{"compound": "alpha-Ca2SiO3(OH)2", "method": "r2SCAN", "average volume per atom [Å³ per atom]": 12, "observed": "volume 11.61 Å³/atom (diffraction)"}
{"compound": "hexagonal sodium carbonate", "method": "r2SCAN", "average volume per atom [Å³ per atom]": 12, "observed": "Na2CO3 (C2/m): volume 11.56 Å³/atom (295 K, diffraction)"}
{"compound": "rorisite (calcium fluorochloride)", "space_group": "P4/nmm, No. 129", "method": "r2SCAN+rVV10", "average volume per atom [Å³ per atom]": 17, "observed": "volume 17.23 Å³/atom (diffraction)"}
{"compound": "tetragonal Fe5B3", "space_group": "I4/mcm, No. 140", "method": "r2SCAN", "average volume per atom [Å³ per atom]": 9}
{"compound": "RbAuBr3", "space_group": "C2/m", "method": "r2SCAN", "average volume per atom [Å³ per atom]": 34, "observed": "volume 33.93 Å³/atom (diffraction)"}
{"compound": "Na2FeRhO6", "space_group": "R3", "method": "PBEsol", "average volume per atom [Å³ per atom]": 12}
{"compound": "orthorhombic LuO(OH) (lutetium oxyhydroxide)", "space_group": "Pnma, No. 62", "method": "r2SCAN+D4", "average volume per atom [Å³ per atom]": 10}
{"compound": "ordered inverse spinel magnesium orthostannate", "space_group": "P4122, No. 91", "method": "r2SCAN", "average volume per atom [Å³ per atom]": 12}
{"compound": "trigonal Li6CuSi2", "space_group": "P3m1, No. 156", "method": "PBE", "average volume per atom [Å³ per atom]": 14}
{"compound": "Fe3OCl5", "space_group": "Cm", "method": "r2SCAN+rVV10", "average volume per atom [Å³ per atom]": 20}
{"compound": "tetragonal NaAg2PS4", "space_group": "I-42m, No. 121", "method": "r2SCAN+rVV10", "average volume per atom [Å³ per atom]": 21}
{"compound": "triclinic Cr3O4 (chromium(II,III) oxide)", "space_group": "P-1, No. 2", "method": "r2SCAN+U", "average volume per atom [Å³ per atom]": 11}
{"compound": "CrMoCl6", "space_group": "R3", "method": "r2SCAN+U", "average volume per atom [Å³ per atom]": 23}
{"compound": "cubic TlAsF6 (thallium hexafluoroarsenate)", "space_group": "Fm-3m, No. 225", "method": "r2SCAN", "average volume per atom [Å³ per atom]": 23}
{"compound": "monoclinic CaYAsTe", "space_group": "P21/m, No. 11", "method": "PBE", "average volume per atom [Å³ per atom]": 29}
{"compound": "tetragonal Li2GeSi", "space_group": "I-4, No. 82", "method": "r2SCAN", "average volume per atom [Å³ per atom]": 16}
{"compound": "Cs2AgCrCl6", "space_group": "R-3m", "method": "r2SCAN+U", "average volume per atom [Å³ per atom]": 28}
{"compound": "monoclinic LiCuF4", "space_group": "P21/c, No. 14", "method": "r2SCAN", "average volume per atom [Å³ per atom]": 10}
{"compound": "rhombohedral Sc5Ta4N7", "space_group": "R-3m, No. 166", "system": "spin polarisation off", "method": "r2SCAN", "average volume per atom [Å³ per atom]": 12}
{"compound": "alpha-V2O5", "space_group": "Pmmn", "method": "r2SCAN", "average volume per atom [Å³ per atom]": 13, "observed": "volume 12.65 Å³/atom (diffraction)"}
{"compound": "K4NaAs2", "space_group": "R-3m", "method": "r2SCAN+rVV10", "average volume per atom [Å³ per atom]": 40}
{"compound": "cubic ThOsO4Cl4", "space_group": "F-43m, No. 216", "method": "r2SCAN+rVV10", "average volume per atom [Å³ per atom]": 32}
{"compound": "VRh3Ge2", "space_group": "Pmc21", "method": "r2SCAN", "average volume per atom [Å³ per atom]": 14}
{"compound": "monoclinic MnReCl6", "space_group": "C2, No. 5", "method": "r2SCAN+U", "average volume per atom [Å³ per atom]": 26}
{"compound": "trigonal Ni3Pt2Sn4", "space_group": "P3m1, No. 156", "method": "r2SCAN", "average volume per atom [Å³ per atom]": 17}
{"compound": "orthorhombic CaCuSn", "space_group": "Imm2, No. 44", "method": "r2SCAN", "average volume per atom [Å³ per atom]": 22}
{"compound": "cubic Ba2HfGeO6", "space_group": "Fm-3m, No. 225", "method": "PBE", "average volume per atom [Å³ per atom]": 13}
{"compound": "rhombohedral Ba2EuI6", "space_group": "R-3, No. 148", "method": "PBE", "average volume per atom [Å³ per atom]": 56}
{"compound": "orthorhombic GaTeI", "space_group": "Pnnm, No. 58", "method": "r2SCANh", "average volume per atom [Å³ per atom]": 38}
{"compound": "hexagonal Na2CdSn", "space_group": "P63/mmc, No. 194", "method": "PBE", "average volume per atom [Å³ per atom]": 28, "observed": "volume 27.25 Å³/atom (diffraction)"}
{"compound": "NbCo4Be2Si2", "space_group": "P4/mmm", "method": "r2SCAN", "average volume per atom [Å³ per atom]": 11}
{"compound": "monoclinic SrGaRuO5", "space_group": "C2/c, No. 15", "method": "r2SCAN", "average volume per atom [Å³ per atom]": 13}